DFT results

DFT-r2SCAN predicts that NbO4Si (space group P1) has a mean atomic volume of 13.7 Å³/atom.
DFT-r2SCAN predicts that the cubic spinel O4SiZn2 (310) surface has a surface energy σ of 1.25 J/m^2.
r²SCAN+DMFT at 600 K with a fixed double counting predicts that N2NiTa (space group C2/m) (double counting: fixed, bands: r2scan, kelvin: 600) has a magnetic-ion character at the poorer band edge in DMFT, set to 0 if gapless or if a wide band determines the gap of 0.00 %.
DFT-r2SCAN predicts that Al2O5Zr (space group P-1) has a mean atomic volume of 11.7 Å³/atom.
r²SCAN+U predicts that BrF7V3 (space group P42/mmc) has a G-modulus of 25 GPa and a Young's modulus E of 65 GPa.
DFT-r2SCAN predicts that Mn3N4W (space group I-42m) has a site magnetic moment (max.) of 3.67 μB, a magnetization of 0.00 T and an energy gain of the FM state over the most stable alternative spin configuration of -368.9 meV per magnetic atom.
DFT-HSE06 gives NiO3Zn2 (space group P-3m1) a ΔE_f of -1.43 eV/atom.
the learned potential PET-MAD, at its own relaxed structure and not DFT's gives N5Sc3W (space group Cmcm) an equilibrium volume predicted by a machine-learned interatomic potential of 11.21 Å³/atom, a formation energy ΔE_f with structures relaxed and evaluated by a machine-learned interatomic potential of -1.401 eV/atom and a formation energy with respect to competing phases, with relaxations and energies from the same ML interatomic potential of 205 meV/atom.
r²SCAN+U gives NiO5SiTi (space group Cc) (remark: the magnetic order is undecided) a site magnetic moment (max.) of 1.71 μB, a magnetization of 0.00 T and an energy gain of the FM state over the most stable alternative spin configuration of 0.0 meV per magnetic atom.
DFT-r2SCAN gives Cs3N2Pr (space group P-1) a density ρ of 2.62 g cm⁻³, a signed distance to the hull of all other phases (positive above) of 99 meV/atom and a density of states at the Fermi energy of 0.50 per eV per atom.
DFT-PBEsol predicts that Co8MgRu3 (space group P-3m1) has a density ρ of 9.46 g cm⁻³, a signed distance to the hull of all other phases (positive above) of 223 meV/atom and a density of states at the Fermi energy of 1.35 per eV per atom.
DFT-r2SCAN gives the O2W (001) surface (space group Pnma) an electron work function of 6.06 eV. In the lab, O2W (P21/c) shows a work function of 4.95 eV.
r²SCAN+U+rVV10 predicts that Y2BiNiO6 (space group P21) has a site magnetic moment (max.) of 1.68 μB, a magnetization of 0.00 T and an energy gain of the FM state over the most stable alternative spin configuration of -2 meV per magnetic atom.
DFT-HSE06 predicts that FeLiSe2 (space group P1) has a computed E_gap of 1.90 eV.
DFT-r2SCAN gives CoPd11Tl12 (space group Fmmm) a net spin moment of 0.00 μB per atom.
r²SCAN+rVV10 predicts that AuGd2PdSe5 (space group P1) has a density ρ of 7.83 g cm⁻³, a signed distance to the hull of all other phases (positive above) of 92 meV/atom, a cohesive energy of 4.59 eV/atom and a density of states at the Fermi energy of 0.25 per eV per atom.
DFT-HSE06 gives AlF4H2O2Sc (space group Imma) a computed E_g^dir of 7.30 eV, a density ρ of 2.15 g cm⁻³ and a signed distance to the hull of all other phases (positive above) of 37 meV/atom.
DFT-r2SCAN gives V5O6 (space group P-1) a net spin moment of 0.00 μB per atom.
DFT-r2SCAN gives Al4Co2Fe (space group R-3m) a site magnetic moment (max.) of 2.31 μB, a magnetization of 0.33 T, a spin polarization ratio at the Fermi energy (absolute value) of 54 % and an energy gain of the FM state over the most stable alternative spin configuration of 11.6 meV per magnetic atom.
r²SCAN+rVV10 predicts that AsCuFeI (space group P21/m) has a site magnetic moment (max.) of 2.50 μB, a magnetization of 0.00 T, a spin polarization ratio at the Fermi energy (absolute value) of 0.00 % and an energy gain of the FM state over the most stable alternative spin configuration of -36 meV per magnetic atom.
DFT-r2SCAN predicts that ScTiSi (space group I4/mmm) has a G-modulus of 60 GPa and a Young's modulus E of 150 GPa.
DFT-r2SCAN predicts that Mg4Si (space group P-421c) has a ΔE_f of 0.08 eV/atom.
DFT-HSE06 gives kyanite (Al2O5Si) (space group P-1) a mean atomic volume of 9.2 Å³/atom. Experimentally, it has a volume of 9.14 Å³/atom (diffraction).
DFT-r2SCAN predicts that F3Sc (space group P-3m1) has an optical dielectric constant calculated with r2SCAN of 2.63.
DFT-r2SCAN gives Th3Os2Ga2 (space group Immm) a net spin moment of 0.00 μB per atom.
r²SCAN+rVV10 gives Y2BiO5 (space group P21/c) a ΔE_f of -2.92 eV/atom.
r²SCAN+U, by a search for non-collinear orders gives CuFeIn2O5 (space group P-6m2) a M_tot (noncollinear) of 0.00 μB per formula unit.
DFT-HSE06 predicts that Ca4O5V (space group R-3m) has a computed E_g^dir of 2.66 eV.
DFT-r2SCAN predicts that LaMgNiN3 (space group P4/nmm) (remark: the magnetic order is undecided) has a site magnetic moment (max.) of 0.76 μB, a magnetization of 0.16 T, a spin polarization ratio at the Fermi energy (absolute value) of 14 % and an energy gain of the FM state over the most stable alternative spin configuration of 0.0 meV per magnetic atom.
DFT-r2SCAN gives B1 AlN a mean atomic volume of 8.2 Å³/atom. In experiments on AlN (P63mc), the volume is 10.43 Å³/atom (diffraction).
DFT-r2SCAN gives FeS (space group Fmmm) a ΔE_f of -0.55 eV/atom. As measured, FeS (phase not stated) has a formation enthalpy of -23.1 kcal/mol (291 K).
DFT-r2SCAN gives In3N5Y2 (space group R3m) a ΔE_f of -0.78 eV/atom.